Simulation summary

1. ordered CuAlS0.5Se1.5 (No. 5): LDA atomic volume 20.1 Å³/atom
2. CN2Nb3 (No. 38): PBEsol lowest zone-center optical phonon frequency (negative if imaginary) 178.9 1/cm
3. C5MoSi3Ti (No. 156): PBEsol+SOC density of states N(E) averaged over approximately EF ± 0.2 eV 0.329 states/eV per atom
4. CsCuCdSe2 (Cmme): LDA (remark: doubtful: it includes the strain energy of another functional's geometry) ΔHf -0.63 eV per atom
5. TiSnPtS6 (titanium tin platinum sulfide) (No. 146), (0001)-plane biaxial strain: +1.2%: HSE06+D3(BJ) calculated energy band gap 1.00 eV
6. CN2VZr2 (No. 8): PBEsol (remark: without LO-TO splitting) highest optical phonon frequency at Γ 618 1/cm
7. Cd2SSe (Pmn21): PBEsol+U calculated minimum direct energy gap 0.600 eV
8. BrCdCl2I3IrRb (No. 1): PET-MAD-S 1.6 (machine-learned potential) atomic volume 35.9 Å³/atom
9. ordered Sc0.5In0.25Al0.25N (No. 10), uniaxial ε_[100] = +3.6%, ε⊥ = 0: HSE06 calculated energy band gap 2.49 eV
10. Ba2NiGe (barium nickel germanide) (No. 160): PBEsol ΔHf -0.40 eV per atom
11. PbZn4S3Se2 (C2/m): HSE06 (remark: doubtful: it includes the strain energy of another functional's geometry) ΔHf -0.58 eV per atom
12. monoclinic Ag2CO3: SevenNet-0 (machine-learned potential) atomic volume 13.5 Å³/atom [measured: volume = 12.57 Å³/atom (diffraction)]
13. Sr4PbS5 (strontium lead sulfide) (No. 139): PBEsol C13 18.44 GPa, C33 126.2 GPa, C44 22.62 GPa, νH 0.248, speed of sound (longitudinal, polycrystalline) 4.677 km s⁻¹, polycrystalline transverse sound velocity 2.708 km s⁻¹
14. NaCd2InSe4 (I-42m): r2SCAN+D4 εs 8.8
15. CaCu2S4Si (No. 121): PBEsol C13 64.23 GPa, C33 59.38 GPa, C44 24.49 GPa, νH 0.393, speed of sound (longitudinal, polycrystalline) 5.043 km s⁻¹, polycrystalline transverse sound velocity 2.117 km s⁻¹
16. intermetallic CaAg2La (No. 225): OFR2 ΔHf -0.28 eV per atom